DFT results

EAM (force field) gives Fe4PtNi3 [#12] (+1.5% (001) biaxial strain) a volume per atom of 11 Å^3/atom. LDA predicts that YCd2Ge2 [#164] has a volume per atom of 22 Å^3/atom. PBE gives GeSi7 [#215] (uniaxial strain ∥ [111]: +1%) a volume per atom of 21 Å^3/atom. PBEsol gives Ca3SiSe [#74] (-1% (001) biaxial strain) a volume per atom of 30 Å^3/atom. PBEsol predicts that TaSiC2 [#160] has a volume per atom of 12 Å^3/atom. LDA gives GeSn2N4 [I-42d] (at 16 GPa) a volume per atom of 12 Å^3/atom. PBEsol predicts that Bi2O2Se (bismuth oxyselenide) [#139] (uniaxial strain ∥ [001]: +1.5%) has a volume per atom of 18 Å^3/atom. Experiment gives unstrained Bi2O2Se (I4/mmm) a volume of 18.49 Å³/atom (diffraction). PBEsol gives Mn2NiNbO6 [#146] (remark: not the ground state) a volume per atom of 10 Å^3/atom. PBE+D3 gives BaBrI [#216] a volume per atom of 43 Å^3/atom. PBE+U gives K2Ni3O4 [#15] a volume per atom of 15 Å^3/atom. Stillinger-Weber (force field) gives Zn4S3Se [Pm] (+1.5% uniaxial strain along [001]) a volume per atom of 21 Å^3/atom. PBEsol predicts that InGa2Sb3 [#119] (+2.4% (100) biaxial strain) has a volume per atom of 32 Å^3/atom. MACE-MPA-0 (machine-learned potential) predicts that GaScAl2O6 [Pmma] (Pmma order with 33% unlike pairs) has a volume per atom of 10 Å^3/atom. PBE predicts that Ba4HfSn3O12 [Im-3m] has a volume per atom of 15 Å^3/atom. PBE gives InAlN2 [#156] (uniaxial strain ∥ [0001]: +1.5%) a volume per atom of 14 Å^3/atom. AM05 predicts that CuSe [F-43m] has a volume per atom of 20 Å^3/atom. When CuSe (P63/mmc) is measured, the volume is 19.31 Å³/atom (diffraction). PBE predicts that C11b Cr2Al has a volume per atom of 13 Å^3/atom. PBEsol predicts that MgPb [Pmma] (+2% uniaxial strain along [010]) has a volume per atom of 25 Å^3/atom. MS2 gives β-cobalt monoaluminide (P = 3 GPa) a volume per atom of 11 Å^3/atom. PET-OMat-S (machine-learned potential) gives NiPt [Pm-3m] a volume per atom of 13 Å^3/atom. RPBE gives vacancy-ordered double perovskite rubidium hexachlorotitanate(IV) a volume per atom of 34 Å^3/atom. Measurements on it find a volume of 27.13 Å³/atom (diffraction). PBE predicts that D03 Cu3Al has a volume per atom of 13 Å^3/atom. rev-vdW-DF2 gives WMoSeTe3 [P3m1] a volume per atom of 24 Å^3/atom. PBE+D3 predicts that alpha-NaAlO2 [R-3m] has a volume per atom of 9 Å^3/atom.